{"compound": "RuCo2NiSi8", "space_group": "#47", "method": "r2SCAN+rVV10", "N(E) within ~0.4 eV of EF [states/eV per atom]": 0.307}
{"compound": "ZrGeSiO6", "space_group": "#3", "system": "under 10 GPa", "method": "PBE", "V/N [Å3/atom]": 16.7}
{"compound": "ZrMo3N4", "space_group": "#164", "method": "PBEsol", "N(E) within ~0.4 eV of EF [states/eV per atom]": 0.392}
{"compound": "TaIrCo2", "space_group": "#123", "method": "r2SCAN+rVV10", "softest optical mode frequency at q = 0 (negative if unstable) [cm^-1]": 131.6}
{"compound": "ZrMoSi4", "space_group": "#67", "method": "PBEsol", "V/N [Å3/atom]": 14.7}
{"compound": "BiYO2Te", "space_group": "#107", "method": "PBE", "formation energy [eV atom⁻¹]": -1.92}
{"compound": "Ni2Cu2N", "space_group": "#123", "method": "PBEsol", "softest optical mode frequency at q = 0 (negative if unstable) [cm^-1]": 127.1}
{"compound": "MoSeTe", "system": "2D form, +3% in-plane biaxial strain", "method": "RPBE", "calculated band-gap energy [eV]": 0.00}
{"compound": "NbOsCo3Cu3", "space_group": "#115", "method": "PBE", "N(E) within ~0.2 eV of EF [states/eV per atom]": 1.037, "spin polarization near the Fermi level [%]": -19.87, "largest atomic spin magnetic moment [μB]": 1.033}
{"compound": "ordered HfRuAs0.5P0.5", "space_group": "#174", "method": "MACE-MPA-0 (machine-learned potential)", "V/N [Å3/atom]": 15.7}
{"compound": "IrCoGeSi", "space_group": "#4", "system": "uniaxially strained by -2% along [001]", "method": "r2SCAN", "distance from silicon to the furthest atom in its first coordination sphere [angstrom]": 3.027, "average transverse strain [%]": 0.670}
{"compound": "Fe7Si4", "space_group": "P-6m2", "system": "on the lattice of Fe7Ge4", "method": "LDA", "net magnetization [μB per atom]": 0.98}
{"compound": "In3Cu5O4", "space_group": "Pm", "system": "at 4 GPa", "method": "PBEsol", "lattice constant a [angstrom]": 5.160, "unit cell dimension b [angstrom]": 6.166, "unit-cell edge length c [angstrom]": 5.565, "mass per unit volume [g cm⁻³]": 7.169, "mean distance to the closest neighbouring atom [angstrom]": 1.949}
{"compound": "TiNbO4", "space_group": "#29", "system": "under biaxial strain of -3.6% in the (100) plane", "method": "r2SCAN", "net magnetization [μB per atom]": 0.16}
{"compound": "Mg4SSeTe2", "space_group": "P-42m", "system": "+1% biaxial strain in the (001) plane", "method": "PBEsol", "relative change in the (001) interplanar spacing [%]": -1.535}
{"compound": "ordered Ba0.5Sr0.5TiO3", "space_group": "#99", "system": "under biaxial strain of +0.8% in the (001) plane", "method": "PBE0+D3(BJ)-ATM", "calculated band-gap energy [eV]": 4.00, "lab value": "Ba0.5Sr0.5TiO3 (alloy, Pm-3m): optical gap 3.2 eV (film, spin-coated at 8000 rpm on Si(100), annealed 850 C, reflectance Tauc plot)"}
{"compound": "InGa2N3", "space_group": "#186", "system": "uniaxially strained by +2% along [11-20]", "method": "r2SCAN", "average transverse strain [%]": -0.527}
{"compound": "W2Al", "space_group": "#136", "system": "under biaxial strain of +0.5% in the (110) plane", "method": "PET-OMat-S (machine-learned potential)", "strain energy Es [meV per atom]": 1.070, "average in-plane stress (σxx + σyy)/2 (tensile > 0) [GPa]": 2.256}
{"compound": "ordered W0.5Mo0.5Se2", "space_group": "#59", "system": "under biaxial strain of +1% in the (010) plane", "method": "HSEsol", "calculated band-gap energy [eV]": 1.24, "lab value": "W0.5Mo0.5Se2 (monolayer, P63/mmc): optical gap 1.63 eV (monolayer, 12 K, photoluminescence)"}
{"compound": "Na3AsS4 (sodium thioarsenate)", "space_group": "#114", "method": "SevenNet-l3i5 (machine-learned potential)", "V/N [Å3/atom]": 23.1}
{"compound": "SnSb2Te4", "system": "2D form", "method": "HSE03", "valence band maximum below the vacuum level [eV]": 5.16}
{"compound": "Rb2WI6", "space_group": "#225", "method": "PET-OMat-S (machine-learned potential)", "V/N [Å3/atom]": 43.7}
{"compound": "LiCdH2", "space_group": "#123", "method": "vdW-DF", "softest optical mode frequency at q = 0 (negative if unstable) [cm^-1]": -350.6}
{"compound": "PtRu3", "space_group": "#166", "system": "lattice parameters set to PtNi3 values", "method": "WC", "N(E) within ~0.2 eV of EF [states/eV per atom]": 0.840, "mean carrier speed at the Fermi energy [10⁵ m/s]": 6.180}